We ran r2SCAN meta-GGA on Mg₃Pt₅ (space group #65) and found that its product λ⟨ω²⟩ of EPC constant and mean square phonon frequency is 58.4 meV² and its logarithmic average phonon frequency ω_log in r2SCAN is 11.8 meV.
We ran r2SCAN+DMFT at 600 K with J = 1.05 eV and a fixed double counting on FeIr (space group P-6m2) (j: 1.05, double counting: fixed, bands: r2scan, kelvin: 600) and found that its resistivity change with the assumed scattering rate scaled by 0.1 is 15 %, its paramagnetic PF (DMFT, 600 K) is 0.2 μW/(cm K²) and its κel (DMFT, PM phase, T = 600 K) is 25.2 W/m-K.
When CsNiAsO₄ (space group #148) is calculated with r2SCAN+U, the enthalpy of formation is -1.66 eV/atom.
When CaTe (space group #216) (temperature: 300) is calculated with Boltzmann equation in the hybrid HSE06, the orientationally averaged κph at T = 300 K from the BTE with HSE06 force constants is 4.40 W/m-K, the lattice thermal conductivity along the least conductive direction at 300 K (BTE, HSE06) is 4.40 W/m-K, the ratio of maximum to minimum directional lattice thermal conductivity at 300 K from the Boltzmann transport equation with HSE06 is 1.00 and the phonon ⟨Γ/ω⟩ at 300 K (HSE06, BTE) is 1.46 %.
When Ba₃GaN₃ (space group #176) is calculated with r2SCAN meta-GGA, the largest eigenvalue of κ_lat (r2SCAN, phonon BTE, T = 300 K) is 3.33 W/m-K.
We ran r2SCAN meta-GGA on BaSrHfNbO₆ (space group #216) (remark: the magnetic order is undecided) and found that its magnetic moment is 0.00 μB/atom.
We ran at 0 K, r2SCAN on AlSi₃C₃N (space group #6) and found that its max. clamped EO coefficient rij is 0.86 pm/V, its largest product of refractive index cubed and clamped Pockels coefficient is 13.1 pm/V and its maximum clamped n³r/ε (ε along the applied field) is 1.21 pm/V.
When In₄GeS₄ (space group #205) is calculated with HSE06 hybrid DFT, the volume per atom is 26.1 Å^3/atom. In the lab, it shows a volume of 24.75 Å³/atom (diffraction).
We ran r2SCAN+rVV10 on the (1 1 0) surface plane of cubic ZrOS and found that its γ_surf is 1.16 J m⁻².
We ran r2SCAN+U on Ni2InSbO6 (space group R3) and found that its magnetic moment is 0.00 μB/atom.
When Rb2LiGaF6 (space group R-3m) is calculated with r2SCAN meta-GGA, the elastic shear modulus is 26 GPa and the Young's modulus is 67 GPa.
When IrSb6O12 (space group R-3) is calculated with r2SCAN meta-GGA, the magnetic moment is 0.00 μB/atom.
When CuAl3As2Se2 (space group P-4m2) is calculated with HSE06, on the structure from r2SCAN+rVV10, the high-frequency dielectric constant (HSE06) is 7.19.
We ran r2SCAN meta-GGA on Cd₃BeS₄ (space group #31) and found that its ρ_calc is 4.46 g/cc, its formation energy with respect to competing phases is 23 meV atom⁻¹ and its energy of cohesion is 3.24 eV/atom.
When CaO₃ (space group #41) is calculated with Boltzmann equation in the hybrid HSE06, the relative weight of the Wigner coherence term in κ_lat at 300 K (BTE with the HSE06 hybrid functional) is 12.71 %, the ratio of maximum to minimum directional lattice thermal conductivity at 300 K from the Boltzmann transport equation with HSE06 is 1.07, the lattice thermal conductivity along the least conductive direction at 300 K (BTE, HSE06) is 3.07 W/m-K, the mean phonon Γ/ω (HSE06, 300 K) is 6.4 % and the directionally averaged HSE06 κL at 300 K is 3.14 W/m-K.
We ran r2SCAN meta-GGA on Zr₇N₈ (space group #2) and found that its reflectance contrast between polarisations at 633 nm is 10 points, its mean imaginary relative permittivity ε″ due to interband transitions in the 800–2500 nm range is 20.3, its volume-normalized absorption cross-section of a small spherical particle in water, averaged over λ = 700–1350 nm is 6.9 μm² per μm³ and its volume-normalized absorption cross-section of a small spherical particle in water, averaged over λ = 400–700 nm is 32.9 μm² per μm³.
We ran HSE06 hybrid DFT on LaSnO (space group P4/nmm) and found that its volume per atom is 23.3 Å^3/atom.
We ran r2SCAN meta-GGA on Pt5B2 (space group C2/m) and found that its magnetic moment is 0.00 μB/atom.
When the (001) surface of Fe3Ga4 (space group C2/m) is calculated with r2SCAN meta-GGA, the work function φ is 4.53 eV.
We ran r2SCAN+D4 on LuSbS₃ (space group #11) and found that its bulk modulus is 33 GPa.
We ran strained cells' levels (r2SCAN, without spin-orbit coupling) on SnGeO3 (space group R-3) and found that its electron deformation potential is 3.6 eV.
When Ba2HfS4 (space group I4/mmm) (start: r²SCAN) is calculated with GW (G0W0@r2SCAN), the calculated band gap is 2.11 eV.
When chalcopyrite CuBSe₂ (space group #122) is calculated with r2SCAN meta-GGA, the largest eigenvalue of κ_lat (r2SCAN, phonon BTE, T = 300 K) is 7.97 W/m-K.
When NaAl5Ti2O12 (space group Pbam) (temperature: 300, mass of: Na, mass: 92.0) is calculated with Boltzmann equation in r2SCAN, with Na's mass set to 92, the directionally averaged κL at 300 K from the r2SCAN phonon BTE with one element's mass altered is 8.55 W/m-K, the largest principal value of the r2SCAN BTE lattice thermal conductivity tensor at 300 K with the mass of one element artificially altered is 17.52 W/m-K, the lowest directional κL at 300 K (r2SCAN, phonon BTE, mass of one element altered) is 3.96 W/m-K, the lattice thermal conductivity anisotropy κ_max/κ_min at 300 K with one element's mass changed (BTE, r2SCAN) is 4.43, the mean phonon thermal conductivity of the isotopically pure crystal at 300 K from the Boltzmann transport equation in r2SCAN, with the mass of one element altered is 8.64 W/m-K and the average frequency-normalised phonon broadening at 300 K from Boltzmann transport in r2SCAN with a modified mass for one element is 1.53 %.
We ran HSE06 hybrid DFT on TiSn₇O₁₆ (space group #71) and found that its calculated SOC-corrected band gap is 3.48 eV, its ρ_calc is 6.65 g/cc and its formation energy with respect to competing phases is 17 meV atom⁻¹.
When Be₂PbGeSb₄ (space group #82) (temperature: 300, mass of: Pb, mass: 118.7) is calculated with Boltzmann equation in r2SCAN, with Pb's mass set to 118.7 (remark: without scattering by electrons; metallic, and in good metals electrons carry most of the heat; the lattice part leaves out scattering by electrons, so may be too high), the directionally averaged κL at 300 K from the r2SCAN phonon BTE with one element's mass altered is 16.88 W/m-K, the largest principal value of the r2SCAN BTE lattice thermal conductivity tensor at 300 K with the mass of one element artificially altered is 18.02 W/m-K, the lowest directional κL at 300 K (r2SCAN, phonon BTE, mass of one element altered) is 14.60 W/m-K, the lattice thermal conductivity anisotropy κ_max/κ_min at 300 K with one element's mass changed (BTE, r2SCAN) is 1.23, the mean phonon thermal conductivity of the isotopically pure crystal at 300 K from the Boltzmann transport equation in r2SCAN, with the mass of one element altered is 17.13 W/m-K and the lattice thermal conductivity along the a axis at 300 K from the Boltzmann transport equation in r2SCAN with the atomic mass of one element changed is 18.02 W/m-K.
When the (1 0 0) surface plane of trirutile-type NiTa₂O₆ is calculated with r2SCAN meta-GGA, the γ_surf is 1.36 J m⁻².
When YAlO3 (space group Pnma) is calculated with a photodiode's simulation (drift-diffusion, with HSE06's gap and AMSET on r2SCAN's bands), the η × f_3dB is 0.00 GHz and the quantum efficiency under 213 nm illumination is 0.00 %.
We ran r2SCAN meta-GGA on Sr2Ta2O7 (space group Fd-3m) and found that its calculated band gap is 2.07 eV. Experiment gives Sr2Ta2O7 (Cmcm) a band gap of 4.6 eV (powder).
We ran r2SCAN+rVV10 on In₃S₄ (space group #215) and found that its minimum principal-axis plasma energy ħω_p,min is 3.02 eV, its plasma frequency anisotropy ωp,mid/ωp,max along the principal axes is 1, its integrated solar absorptance A_sol of an optically flat surface is 73 %, its luminous transmittance in daylight (10 nm film) is 93 %, its −Re(ε)/Im(ε) at a wavelength of 633 nm is 0.00 and its R(633 nm) is 8 %.
We ran r2SCAN meta-GGA on ZnCo₂S₄ (space group #227) and found that its elastic shear modulus is 63 GPa and its Young's modulus is 160 GPa.
We ran r2SCAN, quasi-harmonic to first order on chalcopyrite CdGeP₂ (space group #122) and found that its average linear CTE at 300 K (r2SCAN) is 6.0 ×10⁻⁶ K⁻¹, its average linear thermal expansion coefficient from 300 to 1000 K calculated with r2SCAN is 6.8 ×10⁻⁶ K⁻¹, its r2SCAN Grüneisen parameter γ at 300 K is 0.80 and its r2SCAN thermal pressure coefficient at 300 K is 1.31 MPa/K. Measurements on CdGeP2 (I-42d) find a linear thermal expansion coefficient of 3.2 10⁻⁶/K (300 K).